DFT results

Ge2Sb2Se2Te3 (Cm) (+0.75% biaxial strain in the (100) plane) was studied in r2SCAN meta-GGA, where its mean atomic volume equals 30.4 Å3/atom.
A 2D slab of VSnS2Se2 was studied in GGA-PBE, where its near-Fermi-level density of states (DOS, window half-width ≈ 0.2 eV) equals 0.456 states/eV per atom and its near-E_F spin polarization equals 55.77 %.
Within PET-OMat-S (machine-learned potential), CoNiB2 (Pmn21) (-1.5% uniaxial strain along [100]) is found to have a mean atomic volume of 7.8 Å3/atom.
CdMnZnS3 (Imm2, No. 44) was studied in GGA-PBEsol, where its mean atomic volume equals 21.1 Å3/atom.
Within GFN1-xTB (tight binding), SiGe (Imm2, No. 44) (under biaxial strain of +0.5% in the (010) plane) is found to have a mean atomic volume of 23.3 Å3/atom.
Within r²SCAN+D4, thenardite-type silver sulfate is found to have a mean atomic volume of 13.5 Å3/atom. In experiments on it, the volume is 13.40 Å³/atom (diffraction).
TiVO4 (Imm2) was studied in GGA-PBE, where its near-Fermi-level density of states (DOS, window half-width ≈ 0.2 eV) equals 0.488 states/eV per atom, its near-E_F spin polarization equals 94.78 %, its maximum local spin moment equals 0.783 μ_B and its structural energy difference relative to the P21/c form equals -3.95 meV per atom.
Ba2ScNbO6 (P4/mmm, No. 123) was studied in r2SCAN meta-GGA, where its computed direct gap E_g,dir equals 1.049 eV.
Within GGA-PBE, EuMnSb2 (I4/mmm, No. 139) (remark: not the ground state) is found to have a mean atomic volume of 25.7 Å3/atom.
Al4SnO8 (C2/m, No. 12) was studied in rigid-ion Morse (force field), where its lowest optical-branch frequency at the BZ center (negative for an imaginary mode) equals 153.5 1/cm.
α-cristobalite silica (P4_12_12, No. 92) (uniaxially strained by +2% along [110], zero transverse strain) was studied in HSE06@PBE, where its computed band gap E_g equals 7.35 eV. Measurements on unstrained SiO2 (phase not stated) find a band gap of 9.0 eV (indirect).
Ba2Hf2P3Cl3 (P-6m2, No. 187) was studied in GGA-PBEsol, where its length of lattice vector a equals 6.687 angstrom, its c equals 6.146 angstrom, its theoretical density equals 5.797 g cm⁻³, its average nearest-neighbour interatomic distance equals 2.729 angstrom, its minimum first-shell distance around Hf equals 2.536 angstrom and its longest center-to-vertex distance in the Hf coordination polyhedron equals 2.742 angstrom.
Within GGA-PBEsol, silicon carbide (P-6m2, No. 187) is found to have a theoretical density of 3.701 g cm⁻³, an average nearest-neighbour interatomic distance of 2.084 angstrom, a length of lattice vector a of 2.844 angstrom, a c of 2.568 angstrom and a minimum pair distance r_min around Si sites of 2.084 angstrom. Experimentally, SiC (4H, P63mc) has a density of 3.16 g/cm³.
cubic lithium bismuthide was studied in GW (G₀W₀@PBE), where its computed band gap E_g equals 0.83 eV. Experiment gives it a band gap of 0.7 eV (thermal gap).
Sc2InN3 (C2/m) (+0.8% biaxial strain in the (001) plane) was studied in DFT-LDA, where its strain-induced change in total energy equals 1.704 meV per atom and its average in-plane stress (tensile positive) equals 3.378 GPa.
Zr3C2N (P6_3/mcm, No. 193) was studied in PET-OMat-S (machine-learned potential) (remark: without LO-TO splitting), where its highest phonon wavenumber at q = 0 (without LO–TO splitting) equals 638 1/cm.